{"formula": "SnPtS2Se2", "sg": "P3m1", "xc": "SevenNet-l3i5 (machine-learned potential)", "remark": "doubtful: it includes the strain energy of another functional's geometry", "E_form [eV per atom]": -0.3}
{"formula": "PbSnGe2", "sg": "P-4m2", "xc": "RPBE", "E_form [eV per atom]": 0.1}
{"formula": "Zr3CaSr2O9", "sg": "Cmmm", "xc": "SevenNet-0 (machine-learned potential)", "E_form [eV per atom]": -3.2}
{"formula": "AuCu3Sn4", "sg": "P2/m", "xc": "RPBE", "E_form [eV per atom]": 0.0}
{"formula": "CuAu-ordered InCuS2", "xc": "r²SCAN", "E_form [eV per atom]": -0.7, "experimental value": "InCuS2 (I-42d): formation enthalpy -221.7 kJ/mol, or -0.5744 eV/atom"}
{"formula": "Zn4TeO7", "sg": "F-43m", "xc": "MACE-MPA-0 (machine-learned potential)", "E_form [eV per atom]": -1.4}
{"formula": "ZrTaSiN", "sg": "R3m", "xc": "LDA", "E_form [eV per atom]": -1.0}
{"formula": "NbSe2", "case": "sheet", "xc": "GGA-PBEsol", "E_form [eV per atom]": -0.8}
{"formula": "B2NP", "sg": "Amm2", "xc": "r²SCAN", "remark": "doubtful: it includes the strain energy of another functional's geometry", "E_form [eV per atom]": -0.3}
{"formula": "MoZrK2O6", "sg": "P4/mmm", "xc": "GGA-PBE", "E_form [eV per atom]": -2.4}
{"formula": "ordered K0.5Li0.5SbF6", "sg": "R-3m", "xc": "PBE+D3(BJ)", "remark": "doubtful: it includes the strain energy of another functional's geometry", "E_form [eV per atom]": -2.4}
{"formula": "Bi2Hf3S3", "sg": "P-62m", "xc": "GGA-PBE", "E_form [eV per atom]": -0.8}
{"formula": "TiSiC2", "sg": "P3m1", "xc": "LDA", "remark": "doubtful: it includes the strain energy of another functional's geometry", "E_form [eV per atom]": -0.1}
{"formula": "AgPdTiSi", "sg": "F-43m", "xc": "PET-MAD-S 1.6 (machine-learned potential)", "E_form [eV per atom]": -0.2}
{"formula": "MgCd2HgO4", "sg": "R3m", "xc": "LDA", "E_form [eV per atom]": -1.3}
{"formula": "ordered Hf0.25Zr0.75O2", "sg": "P-4m2", "xc": "GGA-PBE", "E_form [eV per atom]": -3.4}
{"formula": "AlBNAs", "sg": "R3m", "xc": "PBE+D3(BJ)", "E_form [eV per atom]": -0.6}
{"formula": "CuBr-IV", "sg": "P4/nmm", "xc": "LDA", "E_form [eV per atom]": -0.4, "experimental value": "CuBr (cubic, F-43m): formation enthalpy -105 kJ/mol"}
{"formula": "Fe2CoNi2", "sg": "I4mm", "xc": "GGA-PBEsol", "E_form [eV per atom]": 0.1}
{"formula": "CuMnSe2", "sg": "P3m1", "xc": "LDA", "remark": "doubtful: it includes the strain energy of another functional's geometry", "E_form [eV per atom]": 0.0}
{"formula": "RuZrPb2O6", "sg": "Pmm2", "xc": "vdW-DF-cx", "remark": "doubtful: it includes the strain energy of another functional's geometry", "E_form [eV per atom]": -2.0}
{"formula": "TaZr", "sg": "P-3m1", "xc": "PBE+D3(BJ)-ATM+SOC", "E_form [eV per atom]": 0.2}
{"formula": "BiAuP2O7", "sg": "C2", "xc": "LDA", "remark": "doubtful: it includes the strain energy of another functional's geometry", "E_form [eV per atom]": -1.8}
{"formula": "TiAs", "sg": "Fm-3m", "xc": "r2SCAN+rVV10", "E_form [eV per atom]": -1.0, "experimental value": "TiAs (P63/mmc): formation enthalpy -149.7 kJ/mol"}